{"compound": "monoclinic ZrTiO4 (zirconium titanate)", "space_group": "P2/c", "system": "(001)-oriented surface, d_slab = 10.2 Å", "method": "WC", "VBM depth below vacuum [eV]": 6.1}
{"compound": "Hf2Se3S", "system": "freestanding sheet", "method": "PBE", "VBM depth below vacuum [eV]": 5.7}
{"compound": "Nb2AsP", "space_group": "Imm2", "system": "(010) surface, 3.4 Å film", "method": "PBE", "VBM depth below vacuum [eV]": 4.9}
{"compound": "monoclinic Li2MnO2F(010) slab", "space_group": "Cc", "system": "d_slab = 4.4 Å", "method": "LDA+U", "VBM depth below vacuum [eV]": 4.4}
{"compound": "GaAlAs2", "space_group": "Pmn21", "system": "(110) surface, 7.2 Å film", "method": "PBEsol", "VBM depth below vacuum [eV]": 4.4}
{"compound": "M'-type lutetium orthotantalate(010) slab", "system": "d_slab = 10.8 Å", "method": "r²SCAN", "VBM depth below vacuum [eV]": 8.0}
{"compound": "rock-salt lead monotelluride(001) slab", "system": "d_slab = 19.3 Å", "method": "r²SCAN", "VBM depth below vacuum [eV]": 4.8, "experimental value": "PbTe (Fm-3m): ionisation energy = 5 eV (sum of gap and electron affinity)"}
{"compound": "rutile titanium(IV) oxide(001) slab", "system": "d_slab = 7.4 Å", "method": "TPSS", "VBM depth below vacuum [eV]": 5.6, "experimental value": "ionisation energy = 7.36 eV (single crystal, (001) face, photoelectron spectroscopy)"}
{"compound": "InGaSb2", "space_group": "P3m1", "system": "(11-20) surface, 4.5 Å film", "method": "HSE06+D3(BJ)", "VBM depth below vacuum [eV]": 5.5}
{"compound": "zinc-blende CdTe", "space_group": "F-43m", "system": "(110) surface, 9.2 Å film", "method": "PBE", "VBM depth below vacuum [eV]": 5.2, "experimental value": "ionisation energy = 5.78 eV ((110) face, photothreshold)"}
{"compound": "CsRbSnF6", "space_group": "P3m1", "system": "(11-20) surface, 12.4 Å film", "method": "HSE06", "VBM depth below vacuum [eV]": 9.7}
{"compound": "trigonal SiGe(11-20) slab", "space_group": "P3m1", "system": "H-terminated 4.0 Å slab", "method": "LDA", "VBM depth below vacuum [eV]": 5.2}
{"compound": "monoclinic SnSi2O6(001) slab", "space_group": "C2/c", "system": "d_slab = 5.1 Å", "method": "LDA", "VBM depth below vacuum [eV]": 7.1}
{"compound": "Be2PI", "space_group": "R3m", "system": "sheet, 1 layer", "method": "r²SCAN+D3(BJ)-ATM", "remark": "doubtful", "VBM depth below vacuum [eV]": 5.3}
{"compound": "hexagonal CdH2O2", "system": "freestanding sheet, 4-layer", "method": "LDA", "VBM depth below vacuum [eV]": 4.4}
{"compound": "WMoSe4", "system": "freestanding sheet", "method": "PBE", "VBM depth below vacuum [eV]": 5.2}